Simulation summary

(NH4)6Sb4(SO4)3F12 (space group P3, no. 143) | RPBE (remark: it relaxed far from the starting structure) | formation energy -1.1 eV/atom
K2ZnSn2Se6 (space group P4/ncc, no. 130) | r2SCAN+rVV10 | formation energy -0.9 eV/atom
CoCO3 (space group R-3c) | PBE+U | C33 139 GPa | C44 43.9 GPa | C66 65.4 GPa
rock-salt NaF | r2SCAN+D3 (remark: without LO-TO splitting) | highest phonon wavenumber at q = 0 (without LO–TO splitting) 275 cm^-1 [expt.: highest zone-centre phonon = 250.5 cm⁻¹]
lillianite Pb3Bi2S6 | MS2 | formation energy -0.4 eV/atom
perovskite KMgF3 (space group Pm-3m, no. 221) | optB86b-vdW | C33 137 GPa | C44 47.3 GPa | C66 47.3 GPa [expt.: C44 = 49.83 GPa]
Li2WO3(TeO3) (space group P21/c, no. 14), at the r2SCAN geometry | G0W0@r2SCAN | computed band-gap energy 5.8 eV
LiBa4Ta3O12 (space group P63mc, no. 186) | r2SCANh | static εr 35 [expt.: LiBa4Ta3O12 (8H): static permittivity = 28 (polycrystal, 298 K)]
cubic MnV2O4 | vdW-DF-cx | C33 225 GPa | C44 40.4 GPa | C66 40.4 GPa
Ca2CuO3 (space group Immm, no. 71) | BEEF-vdW | C33 228 GPa | C44 99.5 GPa | C66 30.2 GPa
PrLuSe3 (space group Cmcm), on the r2SCAN+rVV10 structure | TASK (remark: 4f levels left out) | computed band-gap energy 1.3 eV [expt.: optical gap = 1.56 eV (at an unstated temperature, by diffuse reflectance)]
chalcopyrite CdSiAs2 | PBE | volume 25 Å^3/atom
double perovskite Cs2NaBiCl6 | rVV10 | lattice parameter along the a axis 10.830 Å [expt.: a = 10.839 Å (cubic double perovskite, single crystal, 300 K, X-ray diffraction)]
spinel ZnCo2O4 | BLYP | computed band-gap energy 0.9 eV [expt.: ZnCo2O4 (Fd-3m): band gap = 1.3 eV (film, x-ray photoemission and absorption with optical spectroscopy)]
Nb4AlC3 (space group P63/mmc, no. 194) | r2SCAN+D4 | lattice parameter along the a axis 3.136 Å | lattice parameter c 24.222 Å [expt.: a = 3.13, c = 24.121 Å (powder, X-ray diffraction)]
CdCl2-type NiCl2 (space group R-3m) | RPBE (remark: it relaxed far from the starting structure) | spin moment per Ni atom 1.51 Bohr magnetons [expt.: ordered moment = 2.11 μB (for Ni)]
Ba5(BO3)3F (space group Pnma), on the r2SCAN structure | DD-r2SCANH with spin-orbit coupling | computed band-gap energy 7.4 eV [expt.: optical gap = 5.3 eV (orthorhombic, Sr5(BO3)3F type, single crystal, 300 K, optical absorption)]
YNiAl2 (space group Cmcm, no. 63) | B3LYP | lattice parameter along the a axis 4.025 Å | unit cell dimension b 10.486 Å | lattice parameter c 6.873 Å
GdIn3 (space group Pm-3m, no. 221) | AM05 (remark: in its own antiferromagnetic order) | total magnetic moment per atom 0.0 Bohr magnetons per atom
kyawthuite (BiSbO4) | BLYP | lattice parameter along the a axis 12.331 Å | unit cell dimension b 5.025 Å | lattice parameter c 5.776 Å | β 101.74 degrees [expt.: b = 4.889 Å (powder XRD, on the paper's own axes)]
B2 ScIr (space group Pm-3m) | r2SCAN0 | volume 16 Å^3/atom [expt.: volume = 16.48 Å³/atom (diffraction)]
ZrSe3 (space group P21/m, no. 11) | LAK | computed direct band gap 1.21 eV
Rb2CuCl4 (space group Cmce, no. 64) | B3LYP | lattice parameter along the a axis 15.758 Å | unit cell dimension b 7.495 Å | lattice parameter c 7.495 Å [expt.: a = 15.534, b = 7.197, c = 7.187 Å (diffraction, on the paper's own axes)]
alpha-BeO | revPBE+D3 | highest vibrational frequency at Γ including longitudinal-transverse optical splitting 1100 cm^-1 [expt.: zone-centre LO phonon = 1085 cm⁻¹ (wurtzite, single crystal, A1)]